Computed values

PBEsol predicts that FeB-type TiSi (Pnma) (+3.38% shear strain between [100] and [010]) has a min. optical phonon freq. at Γ (imag. as negative) of 170.2 cm^-1. r2SCAN predicts that TaNbZnNi (P4mm) has a phonon resistivity ρ_ph perpendicular to c at room temperature of 35.23 micro-ohm cm, a c-axis resistivity due to electron-phonon scattering at room temperature of 33.15 micro-ohm cm, an electron-phonon interaction constant lambda of 0.940 and an electron mean free path λ (300 K) of 3.747 nm. HSE06 gives CuCoP (F-43m) (remark: doubtful: a missing or small moment may come from starting with too little spin, or none) a N(E) within ~0.2 eV of E_F of 0.594 states/eV per atom and a ⟨v_F⟩ of 6.094 10⁵ m/s. WC predicts that WRu2Ni (P4/mmm) has a N(E) within ~0.2 eV of E_F of 0.601 states/eV per atom and a ⟨v_F⟩ of 4.524 10⁵ m/s. PBEsol gives Ag3SbS2Se2 (C2) an arithmetic mean of the Voigt and Reuss shear moduli of 11.72 GPa, a Young's modulus (Voigt–Reuss–Hill average) of 31.97 GPa, a polycrystalline Poisson's ratio ν (Hill average) of 0.364, a longitudinal sound velocity v_l (polycrystalline) of 3.130 km s⁻¹, a polycrystalline transverse sound velocity of 1.448 km s⁻¹ and an elastic-constant Debye temperature T_D of 166.6 K. RS-DDH predicts that YScAl2N4 (C2/m) (+1.5% biaxial strain in the (001) plane) has a computed lowest direct bandgap of 2.606 eV. LDA predicts that SnGeSi4 (I-4m2) (-2.25% biaxial strain in the (001) plane) has an E(ε) − E(0) of 10.66 meV atom⁻¹ and a mean in-plane stress (negative in compression) of -3.459 GPa. PBEsol predicts that ordered Mg0.5Hg0.5O (C2/c) has an electron band mass of 0.47 m_e. BEEF-vdW gives BaOsO3 (Pm-3m) a computed bandgap energy of 0.00 eV. Experimentally, it has a band gap of 0 eV (a metal, no gap). HSE06 gives TlMgInCl6 (P312) a computed lowest direct bandgap of 4.730 eV. HSE06 gives Y3Ru2Au (P4/mmm) a min. optical phonon freq. at Γ (imag. as negative) of 64.54 cm^-1. r2SCAN predicts that Al4AsSbBi2 (P2/m) (at 0.5 GPa) has a volume per atom of 23.2 Å3/atom. HSE06 predicts that Sr2CuSi (R3m) (on the lattice of Sr2CuGa) has a N(E) within ~0.2 eV of E_F of 0.472 states/eV per atom, a spin polarization near the Fermi level of 15.71 % and a largest local spin magnetic moment μ_spin of 0.057 μ_B. PET-OMAD-S (machine-learned potential) predicts that Ca2MgCd3Sb4 (Cm) has an arithmetic mean of the Voigt and Reuss shear moduli of 21.74 GPa, a Young's modulus (Voigt–Reuss–Hill average) of 55.82 GPa, a frequency of the highest optical mode at Γ in the computed cell of 234.2 cm^-1, an enthalpy of mixing ΔH_mix from the P-3m1 end members CaMg2Sb2 and CaCd2Sb2 of -4.505 meV atom⁻¹, a polycrystalline Poisson's ratio ν (Hill average) of 0.284 and a longitudinal sound velocity v_l (polycrystalline) of 3.599 km s⁻¹. PBEsol gives CsRbCd2P2 (P-3m1) a volume per atom of 30.5 Å3/atom. r2SCAN gives MoTaNbAl9 (Fmm2) a volume per atom of 15.4 Å3/atom. r2SCAN predicts that pyrite-type SiO2 (Pa-3) (at 3 GPa) has a lattice parameter a of 4.431 Å, a ρ of 4.588 g/cc, an avg. NN distance r_NN of 1.811 Å, a min. Si–1NN distance of 1.811 Å, a maximum distance from Si to its first-shell neighbors of 1.811 Å and a change in cell volume of -0.836 %. When SiO2 (γ-tridymite (orthorhombic)) at ambient pressure is measured, the density is 2.26 g/cm³ (293 K). HSE06 gives Co3PdGeSi3 (R3) a volume per atom of 11.6 Å3/atom. PBEsol predicts that Sc6YBiO12 (R-3) has a directionally averaged hole effective mass (harmonic mean) of 1.874 m_e, an arithmetic mean of the Voigt and Reuss shear moduli of 63.62 GPa, a Young's modulus (Voigt–Reuss–Hill average) of 167.9 GPa, a second-order elastic constant C11 of 237.6 GPa and a second-order elastic constant C12 of 101.5 GPa. HSE06 predicts that NbVW (P4/nmm) has a volume per atom of 15.5 Å3/atom. r2SCAN predicts that YWN3 (R3c) (-3% uniaxial strain along [11-20]) has an E(ε) − E(0) of 6.387 meV atom⁻¹ and a stress along the uniaxial loading direction (positive for tension) of -6.143 GPa. HSE06 gives Mn2FeC6As6 (P-31m) a volume per atom of 21.6 Å3/atom. PBEsol predicts that Ni2In (Fd-3m) (remark: without LO-TO splitting) has a highest-frequency Γ mode without LO–TO splitting of 333 cm^-1. HSE06 predicts that scheelite lutetium niobate (I41/a) has a volume per atom of 12.0 Å3/atom.